Calculated properties

Sr2Pt3LiAs4 in P-4m2
functional: HSEsol
volume: 19.3 Å³ per atom

Cu2RhBr6 in R-3
functional: rVV10
remark: doubtful: the cell is unstable against strain in DFT
elastic stiffness c11: 37.60 GPa
elastic stiffness c12: 57.85 GPa
elastic stiffness c13: 16.35 GPa
elastic stiffness c33: 30.38 GPa
elastic stiffness c44: 2.23 GPa

alpha-cristobalite SiO2, +4.5% shear strain between [001] and [100]
functional: r²SCAN
remark: doubtful: two programs disagree under PBEsol
directional harmonic mean hole mass ⟨1/mh*⟩⁻¹: 1.925 m_0

LiMgSeH in R-3m
functional: HSE
calculated band-gap energy: 3.69 eV

NiCo6Ge in P-6m2, +1.5% biaxial strain in the (0001) plane
functional: vdW-DF2
electronic density of states near the Fermi level (within about 0.2 eV): 1.306 states/eV per atom
spin polarisation near the Fermi level: -71.39 %
highest spin moment of any atom: 1.502 μB
E_strain: 4.932 meV atom⁻¹
average in-plane normal stress (+ tensile, − compressive): 4.119 GPa

TiWS3Se in R3m
functional: r²SCAN+rVV10
electronic density of states near the Fermi level (within about 0.2 eV): 0.345 states/eV per atom

HfVSb in I4/mmm
functional: LDA
electronic density of states near the Fermi level (within about 0.2 eV): 0.543 states/eV per atom

ordered ZnSe0.125Te0.875 in Pmm2, +1.2% shear strain between [100] and [001]
functional: GGA-PBEsol
remark: doubtful
extinction coefficient κ (λ = 589 nm): 0.253
extinction coefficient κ (λ = 193 nm): 2.519

AlB4N5 in I-4m2
functional: PET-MAD-S 1.6+D3(BJ) (machine-learned potential)
volume: 6.6 Å³ per atom

Li2CrBr4 in C2/m
functional: HSE
length of lattice vector a: 7.950 Å
cell length b: 10.72 Å
unit-cell edge length c: 3.969 Å
calculated density: 3.792 g cm⁻³
mean nearest-neighbour distance: 2.593 Å
lattice parameter β (conventional cell): 93.68 °

Cr2Os in Fd-3m
functional: GGA-PBEsol
volume: 11.9 Å³ per atom

Ba2Sr2SnS5 in P1
functional: HSE
calculated band-gap energy: 2.31 eV

Mo4S3SeTe4 in P3m1, -1.5% biaxial strain in the (0001) plane
functional: LDA
calculated band-gap energy: 0.00 eV

chalcopyrite-type ZnSnP2, +1% biaxial strain in the (110) plane
functional: PBE0
calculated band-gap energy: 2.16 eV
expt.: unstrained ZnSnP2 (chalcopyrite, I-42d): band gap = 1.66 eV (at Γ)

C6H14N4O4S2 in P-1
functional: r²SCAN+D3(BJ)
volume: 10.0 Å³ per atom
expt.: volume = 10.37 Å³/atom (100 K, diffraction)

MnAl2Ge in Cmcm, spins ferromagnetic
functional: PBEsol+SOC
magnetic moment per atom: 0.09 μB per atom